DFT results

With r2SCAN shifted to the HSE06 gap, we obtain for Ag$_{10}$Si$_4$O$_{13}$ in P$\bar{1}$ a n$_∞$ of 2.07, an ε$_∞$ of 4.30, a 589 nm refractive index of 2.21, an optical birefringence (λ → ∞) of 0.016, a double refraction for 589 nm light of 0.041 and a direct optical absorption onset E$_{onset}$ at 1 μm⁻¹ of 2.21 eV.
With r2SCAN shifted to the HSE06 gap, we obtain for TeO$_2$ in C2 a n$_∞$ of 2.10, an ε$_∞$ of 4.40, a 589 nm refractive index of 2.16, an optical birefringence (λ → ∞) of 0.239, a double refraction for 589 nm light of 0.270 and an Abbe number (ν$_d$) of 24. Measurements on TeO2 (alpha, tetragonal paratellurite, P41212) find an electronic permittivity of 5.38 (single crystal, along c, 300 K, FT-IR reflectance). Measurements on TeO2 (phase not stated) find a refractive index of 2.26 (single crystal, at 630 nm, anomalous Bragg diffraction geometry). Measurements on TeO2 (tellurite, Pbca) find a size of the birefringence of 0.35 (single crystal, at 671 nm).
With r2SCAN+U+rVV10 shifted to the HSE06 gap, we obtain for KCaFeBr$_5$ in C2/c a n$_∞$ of 1.74, an ε$_∞$ of 3.03, a 589 nm refractive index of 1.78, an optical birefringence (λ → ∞) of 0.018, a double refraction for 589 nm light of 0.019 and an Abbe number (ν$_d$) of 30.
Calculations on C$_9$H$_{12}$ClN in P$\bar{1}$ with r2SCAN+rVV10 shifted to the HSE06 gap yield a n$_∞$ of 1.72, an ε$_∞$ of 2.95, a 589 nm refractive index of 1.76, an optical birefringence (λ → ∞) of 0.288, a double refraction for 589 nm light of 0.321 and an Abbe number (ν$_d$) of 26.